orthorhombic WRh2 intermetallic [Immm]
functional: PET-OMat-S (machine-learned potential)
remark: without LO-TO splitting
ω_max(Γ): 210 1/cm

orthorhombic CaMgRh2N2 (calcium magnesium rhodium nitride) [Fmmm]
functional: SevenNet-l3i5 (machine-learned potential)
remark: without LO-TO splitting
ω_max(Γ): 868 1/cm

SnGe5 [P3m1]
functional: r2SCAN
remark: without LO-TO splitting
ω_max(Γ): 282 1/cm

Sr2MgWO6 [P-1]
functional: r2SCAN
remark: without LO-TO splitting
ω_max(Γ): 853 1/cm
measured: Sr2MgWO6 (I4/m): highest zone-centre phonon = 857 cm⁻¹ (powder, Raman)